Volume: calculated and measured

Na2RuO3 (C2/c). In the lab it is 11.30 Å³/atom (diffraction). Calculations give 11.07 Å³/atom with DFT (r2SCAN).

NaPdZr2F11 (C2/m). Measurements give 14.82 Å³/atom (diffraction). Calculations give 15 Å³/atom with DFT (r2SCAN) and 15.57 Å³/atom with DFT (PBE).

KPO3 (Pnma). Measurements give 17.11 Å³/atom (diffraction). Calculations give 16.72 Å³/atom with hybrid DFT (HSE06), 16.14 Å³/atom with DFT (r2SCAN) and 17.16 Å³/atom with DFT (PBE).

Cs2HPO4·2H2O (P21/c). Experiment gives 13.44 Å³/atom (100 K, diffraction). Calculations give 13.62 Å³/atom with DFT (r2SCAN).

Mg4Ir7As6 (Im-3m). Measurements give 15.53 Å³/atom (diffraction). Calculations give 16.1 Å³/atom with DFT (PBE) and 15.72 Å³/atom with DFT (r2SCAN).

CH4LiN3 (P21/c). Experiment gives 8.04 Å³/atom (100 K, diffraction). Calculations give 7.77 Å³/atom with r2SCAN+rVV10.

KZrSnF7 (Pmna). Experiment gives 15.50 Å³/atom (diffraction). Calculations give 15.45 Å³/atom with DFT (r2SCAN) and 15.84 Å³/atom with PBE0.

C2H6NO4RbS2 (P21/c). In the lab it is 12.09 Å³/atom (diffraction). Calculations give 11.8 Å³/atom with r2SCAN+rVV10.

K2Co(HPO3)2·2H2O (C2/m). Measurements give 11.56 Å³/atom (295 K, diffraction). Calculations give 11.56 Å³/atom with DFT (r2SCAN) and 11.6 Å³/atom with r2SCAN+U.

AgInO2 (R-3m). In the lab it is 14.63 Å³/atom (diffraction). Calculations give 12.66 Å³/atom with DFT-LDA, 13.83 Å³/atom with DFT (PBE) and 13.94 Å³/atom with MACE-MPA-0 (machine-learned potential).

C10H12Cl2CuN4O2 (P-1). Experiment gives 10.40 Å³/atom (123 K, diffraction). Calculations give 9.986 Å³/atom with r2SCAN+D3(BJ), 10.08 Å³/atom with rVV10 and 9.85 Å³/atom with r2SCAN+rVV10.

C4H8F4MoN2O4Zn (P3121). Measurements give 10.32 Å³/atom (153 K, diffraction). Calculations give 9.9 Å³/atom with r2SCAN+rVV10.

C9H7N3OS (P-1). Measurements give 10.97 Å³/atom (298 K, diffraction). Calculations give 10.72 Å³/atom with SevenNet-0+D3(BJ) (machine-learned potential), 10.36 Å³/atom with r2SCAN+D3(BJ), 10.69 Å³/atom with HSE06+D3, 10.24 Å³/atom with r2SCAN+rVV10 and 10.4 Å³/atom with rVV10.

LiOH (P4/nmm). Experiment gives 9.08 Å³/atom (diffraction). Calculations give 9.76 Å³/atom with DFT (PBE), 9.42 Å³/atom with hybrid DFT (HSE06), 8.07 Å³/atom with revPBE+D3, 9.43 Å³/atom with PBE0 and 7.954 Å³/atom with DFT-LDA.

CsAuSe3 (C2/c). In the lab it is 31.67 Å³/atom (diffraction). Calculations give 34.95 Å³/atom with hybrid DFT (HSE06), 30.19 Å³/atom with DFT (PBEsol), 32.96 Å³/atom with DFT (r2SCAN), 30.64 Å³/atom with PET-OMat-S+D3(BJ) (machine-learned potential) and 34.9 Å³/atom with DFT (PBE).

MgCu2-type ZrW2. In the lab it is 18.36 Å³/atom (diffraction), 18.40 Å³/atom (diffraction) and 18.51 Å³/atom (diffraction). Calculations give 18.52 Å³/atom with DFT (r2SCAN), 18.38 Å³/atom with r2SCAN+rVV10, 18.16 Å³/atom with DFT (PBEsol), 18.7 Å³/atom with DFT (PBE) and 17.71 Å³/atom with DFT-LDA.